[r2SCAN+U and HSE06] CoRh2TiO6 in No. 146: static dielectric constant ε0 = 15.5
[r2SCAN and HSE06] BaY(PO4)2 in No. 12: static dielectric constant ε0 = 10.0
[r2SCAN+U and HSE06] HfVO4 in No. 13: static dielectric constant ε0 = 23.3
[r2SCAN meta-GGA] CaLa2ZrO6 in No. 148: static dielectric constant ε0 = 56.1
[r2SCAN meta-GGA] GeF3 in No. 148: static dielectric constant ε0 = 24.1
[r2SCAN meta-GGA] Ag2HfF6 in No. 189: static dielectric constant ε0 = 9.4
[r2SCAN and r2SCAN+rVV10] KCuTe in No. 194: static dielectric constant ε0 = 8.7
[r2SCAN meta-GGA] Hf2ON2 in No. 1: static dielectric constant ε0 = 24.3
[r2SCAN+U and PBEsol+U] GeV4S8 in No. 216: static dielectric constant ε0 = 14.3; vs measured: static permittivity 13.2 (lacunar spinel, far-infrared spectroscopy)
[r2SCAN and r2SCAN+rVV10] WMo3S8 in P-6m2: static dielectric constant ε0 = 11.5
[r2SCAN meta-GGA] Fe2AsP3 in No. 6: static dielectric constant ε0 = 31.9
[r2SCAN+U and HSE06] FeAs2O6 in No. 12: static dielectric constant ε0 = 10.4